DFT results

We ran PBE+D3(BJ) on rhombohedral Bi2SSeTe (space group R3m, rhombohedral) and found that its ΔHf is -0.4 eV/atom. When orthorhombic Ta2O5 (space group Pmmn, orthorhombic) is calculated with DFT-PBEsol, the cell parameter a is 3.845 Å, the lattice parameter b is 13.02 Å, the cell length c is 3.867 Å, the D_calc is 7.584 g cm⁻³, the mean nearest-neighbour distance is 1.930 Å and the shortest interatomic distance is 1.903 Å. Experimentally, Ta2O5 (phase not stated) has a density of 8.2 g/cm³ (printed as specific gravity). When Al3GaAs4 (space group P-43m) is calculated with DFT-r2SCAN, the V/N is 23 A^3/atom. When the (10-10) surface of ScInGa2O6 (space group P-3m1) (5.7 Å film) is calculated with DFT-PBEsol, the ionization energy is 6.7 eV. When a monoclinic In5GaAs6(010) slab (space group Cm, monoclinic) (13.0 Å thick layer) is calculated with DFT-PBE, the ionization energy is 4.8 eV. When a sheet of brucite MgH2O2 (space group P-3m1) (3 layers) is calculated with rev-vdW-DF2, the calculated direct gap Eg,dir is 3.082 eV. When rhombohedral YSc3O6 (space group R3, rhombohedral) is calculated with DFT-PBEsol, the cell parameter a is 5.480 Å, the cell length c is 14.44 Å, the D_calc is 4.240 g cm⁻³, the mean nearest-neighbour distance is 2.096 Å and the mean interatomic distance between scandium and its 6 nearest neighbouring atoms is 2.121 Å. When a sheet of monoclinic BiSb3Se3Te3 (space group Cm, monoclinic) (1 monolayer) is calculated with SCAN, the ionization energy is 5.3 eV. When orthorhombic Ge2SeS (space group Pmc2_1, orthorhombic) is calculated with HSE06@PBE, the calculated direct gap Eg,dir is 1.724 eV. In the lab, Ge2SeS (alloy, Pnma) shows a smallest direct gap of 1.38 eV (polarised absorption and photoreflectance). When tetragonal MoO2 is calculated with DFT-PBE, the cell parameter a is 4.668 Å, the cell length c is 3.196 Å, the D_calc is 6.100 g cm⁻³, the mean nearest-neighbour distance is 2.012 Å and the shortest interatomic distance is 2.012 Å. In experiments on MoO2 (P42/mnm), a = 4.847, c = 2.814 Å (diffraction). In experiments on MoO2 (P21/c), the density is 6.534 g/cm³. We ran LAK on trigonal FeCoPtNi9 (space group P3m1, trigonal) (remark: doubtful: it includes the strain energy of another functional's geometry) and found that its ΔHf is -0.1 eV/atom. We ran DFT-PBEsol on Ga-I and found that its cell parameter a is 4.498 Å, its lattice parameter b is 7.646 Å, its cell length c is 4.512 Å, its D_calc is 5.970 g cm⁻³, its mean nearest-neighbour distance is 2.495 Å and its shortest interatomic distance is 2.495 Å. When it is measured, a = 4.511, b = 7.645, c = 4.517 Å (diffraction, on the paper's own axes) and the density is 5.904 g/cm³ (near STP). We ran DFT-PBEsol on a (11-20) film of InAlN2 (about 8 Å thick (on the ordered crystal's own axes)) and found that its cell parameter a is 5.442 Å, its lattice parameter b is 5.723 Å, its mean nearest-neighbour distance is 1.918 Å and its distance between the outermost atomic planes is 6.987 Å. We ran vdW-DF-cx on a sheet of monoclinic VNbSe4 (space group P2/m, monoclinic) (1 monolayer) and found that its maximum spin magnetic moment on a single atom is 1.105 μ_B. When substitutional lead on the antimony site (Pb_Sb) in trigonal Ge2InSbSe5 (space group P3m1, trigonal) (site fraction 1/4) is calculated with rev-vdW-DF2, the cell parameter a is 3.976 Å, the cell length c is 16.51 Å, the ⟨dNN⟩ (dopant site, 6-fold coordination) is 2.995 Å and the lattice volume change on a per-atom basis is 0.738 %. We ran DFT (LDA) on trigonal YSc2F9 (space group P-3m1, trigonal) (remark: doubtful) and found that its CBM effective mass is 1.96 m₀.